Simulation summary

Formula, Symmetry, System, Functional, Remark, Result, experiment
InGa₂N₃, #36, -, HSE06@PBE, -, calculated minimum vertical band gap 2.152 eV, -
Al4AsP3, P-43m, -, MACE-MPA-0+D3(BJ) (machine-learned potential), -, formation energy per atom -0.54 eV atom⁻¹, -
TiS2, P-3m1, "As substituting for S, 1 in 18", LDA, doubtful: it includes the strain energy of another functional's geometry, energy of substitution 2.02 eV, -
HfTaSe4, -, sheet, PBE, -, a-axis length 3.621 Å; b lattice parameter 6.299 Å; average nearest-neighbour interatomic distance 2.631 Å; out-of-plane distance between the outermost atoms 3.260 Å; average nearest-neighbor distance around Hf (CN = 6) 2.674 Å, -
Fe2O3, R-3c, -, PBEsol, -, V/N 8.4 Å³/atom, "Fe2O3 (C2/c): volume 10.07 Å³/atom (293 K, diffraction)"
chalcopyrite copper gallium selenide, -, "(110) surface, 6.0 Å thick layer", LDA, doubtful: it includes the strain energy of another functional's geometry, surface energy per unit area 0.51 J/m^2, -
MgZnO₂, #115, "fluorine replacing oxygen, site fraction 1/16", PBEsol, doubtful: it includes the strain energy of another functional's geometry, energy of substitution 0.28 eV, -
ScRh₃B, #221, "carbon replacing boron, 25% C substitution", rSCAN, -, electronic density of states near the Fermi level (within about 0.4 eV) 0.491 states/eV per atom, -
Hg₃Zn₃S₄Se₂, #156, "phosphorus replacing selenium (next to 4 Hg), site fraction 1/6", LDA, doubtful: it includes the strain energy of another functional's geometry, energy of substitution 1.00 eV, -
β-quartz-type beryllium fluoride, -, "gold replacing beryllium, site fraction 1/9", PBEsol, -, average bond length at the dopant site (4 nearest neighbors) 2.102 Å; change in average atomic volume 0.665 %, -
hcp lithium metal, #194, "(0001) surface, 20.0 Å thick layer", LDA, -, workfunction 3.35 eV, Li (Im-3m): work function 2.93 eV
Ga₃ScAl₂N₆, #157, -, r2SCAN, doubtful: it includes the strain energy of another functional's geometry, formation energy per atom -1.20 eV atom⁻¹, -